Calculated properties

At the GLLB-SC level, In2AlGaO6 (R3) (+2.25% shear strain between [1-100] and [0001]) shows a calculated direct gap E<sub>g</sub>,dir of 4.298 eV.
According to GW (G0W0 from PBE), zinc-blende ZnS (-2.4% [110] uniaxial strain, lateral dimensions fixed) has a calculated direct gap E<sub>g</sub>,dir of 3.136 eV. When unstrained ZnS (zinc-blende, F-43m) is measured, the band gap is 3.67 eV (298 K, direct, optical absorption).
According to HSE06@PBE, GaAl3N4 (Pm) has a calculated direct gap E<sub>g</sub>,dir of 4.710 eV. In experiments on Al0.75Ga0.25N (alloy, wurtzite, P63mc), the band gap is 5.25 eV (film, 300 K, deep-UV photoluminescence).
According to GW (G0W0 from PBE), magnesium monoxide (Fm-3m) (uniaxial [111] strain of +3%) has a calculated direct gap E<sub>g</sub>,dir of 6.473 eV. As measured, unstrained MgO (Fm-3m) has a band gap of 7.8 eV.
At the HSE06@PBE level, Al<sub>3</sub>BAs<sub>4</sub> (P-43m) shows a calculated direct gap E<sub>g</sub>,dir of 1.785 eV.
According to PBE0, ZrSiO4 (F-43m) (on the lattice of TiSiO4) has a calculated direct gap E<sub>g</sub>,dir of 7.384 eV.
According to HSE06, Cu2InGaO4 (P-3m1) (+1.2% biaxial strain in the (0001) plane) has a calculated direct gap E<sub>g</sub>,dir of 2.713 eV.
At the r2SCAN level, KLi<sub>3</sub>GeO<sub>4</sub> (P-1) (-1.5% biaxial strain parallel to (001)) shows a calculated direct gap E<sub>g</sub>,dir of 4.424 eV.
At the HSEsol level, hexagonal indium mononitride shows a calculated direct gap E<sub>g</sub>,dir of 0.498 eV. Experimentally, it has a band gap of 0.7 eV (photoluminescence).
At the HSE06@PBE level, ordered W<sub>0.5</sub>Mo<sub>0.5</sub>Te<sub>2</sub> (P-6m2) ((0001) plane strained biaxially by +1.6%, remaining dimensions unchanged) shows a calculated direct gap E<sub>g</sub>,dir of 1.309 eV.
According to HSE06@PBE, rutile-type silicon(IV) oxide (pressurized to 8 GPa) has a calculated direct gap E<sub>g</sub>,dir of 7.892 eV. Measurements on SiO2 (P42/mnm) at ambient pressure find an optical gap of 8.75 eV (single crystal, 290 K, optical absorption threshold).
At the HSE06@PBE level, t-elemental selenium (pressurized to 4 GPa) shows a calculated direct gap E<sub>g</sub>,dir of 0.952 eV. As measured, Se (P3221) at ambient pressure has a smallest direct gap of 1.95 eV (at an unstated temperature).
According to HSE06, zinc-blende gallium mononitride (F-43m) (uniaxial [001] strain of +0.8%) has a calculated direct gap E<sub>g</sub>,dir of 2.754 eV. Experimentally, unstrained GaN (cubic, F-43m) has a band gap of 3.23 eV (300 K).
At the mBJ level, La<sub>4</sub>LuSc<sub>3</sub>O<sub>12</sub> (P-1) (+4.5% shear, axes [010] and [100]) shows a calculated direct gap E<sub>g</sub>,dir of 4.154 eV.
According to r2SCAN+D3(BJ), In<sub>3</sub>Ga<sub>3</sub>S<sub>2</sub>Se<sub>4</sub> (Cm) has a calculated direct gap E<sub>g</sub>,dir of 1.174 eV.
According to PBE+D3(BJ), PbZrN<sub>2</sub> (P3m1) has a calculated direct gap E<sub>g</sub>,dir of 0.991 eV.